Calculated properties

Crystal; Symmetry; Case; Theory; Remark; Result; expt.
SrAgSeCl; P4/nmm; -; PBEsol; -; average electron effective mass 0.21 m_0; -
orthorhombic SI; Aea2; -; HSE06@PBE; -; calculated direct band gap 2.404 eV; -
monoclinic Sn2Ge3SiN8; C2/m; +0.8% uniaxial strain parallel to [100]; PBEsol; -; volume 11 Å³ per atom; -
Tl2Al2SO3; R-3m; -; SevenNet-0 (machine-learned potential); -; volume 20 Å³ per atom; -
Sn7Si5; P3m1; at 0.5 GPa; PBEsol; -; ΔV/V -0.894 %; -
rutile WO2; P42/mnm; -; optB88-vdW; -; N(E) within ~0.2 eV of EF 0.250 states/eV per atom; -
tetragonal KIrMnAs2; I-4m2; -; PET-OMat-S (machine-learned potential); without LO-TO splitting; top zone-centre optical mode 258 1/cm; -
6H-SiC; -; P63mc symmetry prior to optimization; HSE06@PBE; -; calculated direct band gap 4.184 eV; SiC (3C, F-43m): smallest direct gap 6.0 eV (298 K)
hexagonal Ti3Al3C5; P63/mmc; -; PBEsol; -; "N(E) within ~0.4 eV of EF 0.135 states/eV per atom; G_Hill 155.1 GPa; Young's modulus E in the Hill approximation 373.9 GPa; elastic modulus C11 432.4 GPa; elastic modulus C12 148.3 GPa; elastic modulus C13 100.2 GPa"; -
monoclinic Bi3SbTe6; Pm; -; optB88-vdW; -; calculated direct band gap 0.391 eV; -
trigonal Zn6S5Se; P3m1; biaxially strained by -3% in the (0001) plane, cell otherwise fixed; PBEsol; -; "directionally averaged hole effective mass (harmonic mean) 0.401 m_0; elastic strain energy 24.14 meV/atom; average in-plane normal stress (+ tensile, − compressive) -6.287 GPa"; -
Nb4S3Se4Te; P3m1; -; r2SCAN+D3(BJ); -; N(E) within ~0.4 eV of EF 0.726 states/eV per atom; -
TiSnS2Se2; -; nanosheet; r2SCAN; -; work function φ 6.2 eV; -
2H-GaAs; -; -; PBE0; -; calculated band gap 1.4 eV; GaAs (phase not stated): band gap 1.43 eV (near room temperature)
trigonal Hf8Al2C3N3; P3m1; -; SCAN; -; N(E) within ~0.4 eV of EF 0.301 states/eV per atom; -
cubic ZrO2; -; -; MACE-MPA-0 (machine-learned potential); -; bulk elastic modulus 231 GPa; ZrO2 (cubic, Fm-3m): bulk modulus 239 GPa (film, nanostructure, nanocrystalline, 5-10 nm grains, stabilizer-free, derived from indentation, nanoindentation)
HfZrS4; P2/m; -1% biaxial strain in the (100) plane; WC; doubtful; average electron effective mass 0.48 m_0; -
rhombohedral Sc3GaO6; R32; R32-type order, 50% pairs of dissimilar atoms; vdW-DF-cx; doubtful: it includes the strain energy of another functional's geometry; energy per atom referenced to the R3 atomic arrangement 5.123 meV/atom; -
tetragonal TaTiRu2; P4/mmm; [110]–[001] shear strain: +3%; r2SCAN; -; "mean nearest-neighbor separation 2.672 Å; minimum distance from Ru to its nearest neighbors 2.672 Å; distance from ruthenium to the furthest atom in its first coordination sphere 2.726 Å"; -
patronite VS4; C2/c; -; LDA; -; volume 19 Å³ per atom; volume 20.99 Å³/atom (diffraction)
monoclinic Ni3Sn4; C2/m; biaxial ε∥ = +1.5%, (001) plane; PBE; -; "N(E) within ~0.2 eV of EF 0.459 states/eV per atom; elastic strain energy 3.769 meV/atom; average in-plane normal stress (+ tensile, − compressive) 2.242 GPa"; -
cubic BP; -; -0.5% uniaxial strain parallel to [111]; PBEsol; -; "lowest Γ-point phonon frequency excluding acoustic modes (imaginary reported as negative) 812.7 1/cm; mean electronic dielectric constant ε∞ 9.304"; unstrained BP (F-43m): electronic permittivity 7.8 (300 K)
orthorhombic SnGe2N4; Imma; -; PBE; -; volume 11 Å³ per atom; -
rhombohedral HfVO4; R-3m; -; CHGNet 0.3.0 (machine-learned potential); -; lowest Γ-point phonon frequency excluding acoustic modes (imaginary reported as negative) -202.7 1/cm; -
ScBiSb2Se6; -; nanosheet; HSE06; -; calculated band gap 1.4 eV; -
hexagonal BaSr2Co3O6; P6322; -; PBE+U; -; "lattice parameter a 6.538 Å; c lattice constant 11.53 Å"; -
HfZrCl6; P312; at 3 GPa; r2SCAN; -; N(E) within ~0.2 eV of EF 0.735 states/eV per atom; -
trigonal In4TeSeS2; P3m1; -; optB88-vdW; -; volume 31 Å³ per atom; -
Ta4FeS8; F-43m; -; LDA; -; net magnetic moment μ 0.3 Bohr magnetons per atom; -
monoclinic Cs2Cu2Cl3Br3; Cm; -; LDA; doubtful; volume 24 Å³ per atom; -
tetragonal VTaO4; P-4m2; -; PBEsol; -; formation energy per atom -2.5 eV/atom; -
rhombohedral ordered AlSe0.5S0.5; R3m; under an applied pressure of 6 GPa; HSE06@PBE; -; calculated direct band gap 3.160 eV; -